compound; symmetry; case; measured; functional; remark; result
(010) CoFe3 surface; No. 65; 6.0 Å thick; -; GGA-PBE; -; "mean NN distance 2.440 Å; slab thickness between the outermost nuclei 4.073 Å; minimum interatomic distance 2.393 Å"
tapiolite Ta2FeO6; -; -; a = 4.76, c = 9.201 Å (diffraction), density 7.9 g/cm³ (tapiolite, 298 K); GGA-PBEsol; -; "unit-cell parameter a 4.779 Å; unit-cell parameter c 9.020 Å; density ρ 8.282 g cm⁻³; mean NN distance 1.992 Å; minimum interatomic distance 1.970 Å"
ordered InSe0.5S0.5; No. 187; antimony atom occupying a selenium lattice site (Sb(Se)), 12.5% Sb substitution; -; PBE+D3(BJ); doubtful; "unit-cell parameter c 16.65 Å; mean distance between the dopant and its 3 nearest neighbours 2.826 Å"
(100) PtHfGe2 surface; No. 31; 3.9 Å thick; -; GGA-PBE; -; vacuum work function 4.5 eV
(110) CsCl-type MgAu surface; -; 13.8 Å thick; -; PBE+D3; doubtful: it includes the strain energy of another functional's geometry; surface energy 1.5 J/m^2
FeRuBr6; No. 146; freestanding sheet, 2-layer slab; -; rev-vdW-DF2; doubtful; cleavage energy Ecl 0.3 J/m^2
Cd3SSeTe; No. 44; neutral tellurium-on-sulfur antisite (Te(S)), calculated in a cell of 30 atoms; -; LDA; -; calculated electronic gap between occupied and empty levels 0.274 eV
2H-AlN; -; -; band gap 6.2 eV (2H, direct); PBE0@PBE; -; "calculated largest gap near EF 6.023 eV; calculated electronic gap between occupied and empty levels 6.023 eV"